DFT results

crystal  symmetry  case  observed  functional  remark  theoretical Eg [eV]
CaFe₂As₂  P3̄m1  -  -  LDA  not the ground state  0.00
BaHfN₂  P4/nmm  -  band gap 2.17 eV (polycrystal, optical absorption edge)  r2SCAN  -  1.67
WBiO4  Pnc2  -  -  HSE12s  -  0.00
YFeC  P4/nmm  -  -  HSE06  -  0.00
PdSnS4  C2/m  -  -  optB86b-vdW  -  0.44
cubic antiperovskite Ca₃GeO  -  +1.5% uniaxial strain along [001], other dimensions held  unstrained Ca3GeO (Imma): band gap 0.8 eV (powder, diffuse reflectance)  HSE06  -  0.44
MgBi₂F₁₂  P1̄  -  -  r2SCAN+rVV10  -  3.14
Al₄PAs₂Sb  P4̄2m  -1.2% uniaxial strain along [110]  -  DSH  -  1.29
Ga₂Se₂S  Cm  -  -  HSE06  -  1.64
Rb₂SrCaAs₂  P4̄m2  -  -  GW (G0W0 from r2SCAN)  -  2.09
InSiS₃  P3̄1m  -  -  DD-r2SCANH  -  2.72
K2NiF4-type Sr₂MnO₄  -  +2.4% biaxial strain in the (100) plane, other dimensions held  -  r2SCAN  not the ground state  0.17
Lu₂SiSe  P4/mmm  -  -  optB88-vdW  -  0.00
Mg₄STe₃  R3m  -  -  AM05  -  1.86
Zn₄IrCu  I4/mmm  -  -  LAK  -  0.00
3R-WS2  R3m  +2.25% shear strain between [11-20] and [0001]  unstrained WS2 (3R, R3m): optical gap 2.07 eV  HSE06+D3  -  1.72